{"compound": "ordered Ga0.75Al0.25N", "space_group": "Pmm2", "method": "HSE06", "cell volume per atom [Å3/atom]": 11.1}
{"compound": "BiSCl", "space_group": "Pmmn", "method": "HSE06+D3", "cell volume per atom [Å3/atom]": 26.6, "lab value": "BiSCl (Pnma): volume = 25.79 Å³/atom (diffraction)"}
{"compound": "PtZnSi", "space_group": "Pnma", "method": "r²SCAN", "cell volume per atom [Å3/atom]": 14.7}
{"compound": "Tl8B2Se6BrCl", "space_group": "P3m1", "method": "r²SCAN", "cell volume per atom [Å3/atom]": 31.8}
{"compound": "Re2B3", "space_group": "P63/mmc", "method": "r²SCAN", "cell volume per atom [Å3/atom]": 9.7}
{"compound": "Sr4N2IF", "space_group": "R-3m", "method": "r²SCAN", "cell volume per atom [Å3/atom]": 22.8}
{"compound": "Li13Pb3", "space_group": "R-3m", "method": "r²SCAN", "cell volume per atom [Å3/atom]": 18.7}
{"compound": "KSeCN", "space_group": "P-1", "method": "r2SCAN+rVV10", "cell volume per atom [Å3/atom]": 24.1}
{"compound": "Na5CuOTe2", "space_group": "P4mm", "method": "r²SCAN", "cell volume per atom [Å3/atom]": 28.1}
{"compound": "CsTlF2", "space_group": "R-3m", "method": "r2SCAN+rVV10", "cell volume per atom [Å3/atom]": 23.5}
{"compound": "SmHfN2", "space_group": "R-3m", "method": "r²SCAN", "cell volume per atom [Å3/atom]": 13.5}
{"compound": "Ca2P2O7", "space_group": "C2/m", "method": "r²SCAN", "cell volume per atom [Å3/atom]": 13.1, "lab value": "Ca2P2O7 (P41): volume = 12.27 Å³/atom (diffraction)"}
{"compound": "L12 LiAu3", "method": "r²SCAN", "cell volume per atom [Å3/atom]": 16.3, "lab value": "volume = 15.68 Å³/atom (diffraction)"}
{"compound": "NaAlSiO4", "space_group": "P21", "method": "r2SCAN+rVV10", "cell volume per atom [Å3/atom]": 13.7, "lab value": "NaAlSiO4 (P32): volume = 13.44 Å³/atom (300 K, diffraction)"}
{"compound": "Cs2P3", "space_group": "Fmmm", "method": "r2SCAN+rVV10", "cell volume per atom [Å3/atom]": 35.0, "lab value": "volume = 35.29 Å³/atom (diffraction)"}
{"compound": "CaYAlO4", "space_group": "Cmcm", "method": "r²SCAN", "cell volume per atom [Å3/atom]": 11.2}